OsTaLiGe in F4̄3m, No. 216 by LDA => enthalpy of formation -0.38 eV per atom
NiCu₃ in Pmm2, No. 25 by HSEsol => electronic density of states near the Fermi level (within about 0.2 eV) 0.331 states/eV per atom, mean magnitude of the group velocity on the Fermi surface 6.861 10⁵ m/s
TlScGeCl₆ in P312, No. 149 by PBEsol => harmonic mean of the directional hole effective masses 2.748 m0, isotropic shear modulus μ (Hill approximation) 6.10 GPa, polycrystalline Young's modulus (Hill) 16.50 GPa, second-order elastic constant C11 36.44 GPa, second-order elastic constant C12 24.72 GPa
NaGeAs in R3m by PBEsol (remark: doubtful: the gap is so narrow that the bands may be inverted) => harmonic mean of the directional hole effective masses 0.363 m0
Al₂Cr₃Ti in P4/mmm, No. 123 by PET-OMat-S (machine-learned potential) => isotropic shear modulus μ (Hill approximation) 67.73 GPa, polycrystalline Young's modulus (Hill) 164.6 GPa, second-order elastic constant C11 158.5 GPa, second-order elastic constant C12 85.46 GPa, second-order elastic constant C13 56.69 GPa, second-order elastic constant C33 155.3 GPa
AlInS₃ in R3m, No. 160, +0.75% (0001) biaxial strain by r2SCAN+D3(BJ) => calculated electronic band gap 2.38 eV
Ga₇NP₃As₃ in R3m, No. 160 by PET-OMat-S+D3(BJ) (machine-learned potential) => cell volume per atom 20.1 A^3/atom
ordered K₀.₅Li₀.₅BeBi in P3̄m1, No. 164 by r²SCAN => mass density 5.710 g/cm³, average distance from each atom to its closest neighbor 2.781 Å, unit cell dimension a 4.309 Å, unit-cell parameter c 8.720 Å, average Bi-site bond length (3 nearest neighbors) 2.607 Å
MnIn in P6/mmm by PBEsol => enthalpy of formation 0.26 eV per atom
NbAgCo4 in F-43m by PBEsol => cell volume per atom 12.2 A^3/atom
LaMgAuAg in R3m by HSE06 => calculated electronic band gap 0.00 eV
Ti2NAs in P63/mmc by PET-OMat-S (machine-learned potential) => second-order elastic constant C44 138.9 GPa, Poisson's ratio from the Hill-averaged bulk and shear moduli 0.266, longitudinal wave speed c_L in a polycrystal 7.244 km s⁻¹, transverse elastic wave velocity in the polycrystal 4.089 km s⁻¹, Debye temperature from elastic wave velocities 576.1 K
Al₂Ti₆N in P3̄m1, No. 164 by r2SCAN+D3(BJ)-ATM => electronic density of states near the Fermi level (within about 0.2 eV) 0.946 states/eV per atom
ordered AgBTe₀.₅Se₁.₅ in C2, No. 5 by SevenNet-l3i5 (machine-learned potential) => enthalpy of formation -0.01 eV per atom
AlP (aluminum monophosphide) in P4₂/mnm, No. 136, -3% (100) biaxial strain by SG4 => low-frequency dielectric constant 10.9; vs experiment: unstrained AlP (zincblende, F-43m): static permittivity = 9.8 (298 K)
CuInTe₂ (copper indium ditelluride) in I4̄2d, No. 122, -1% (110) biaxial strain by revM06 => calculated electronic band gap 2.51 eV; vs experiment: unstrained CuInTe2 (I-42d): band gap = 0.95 eV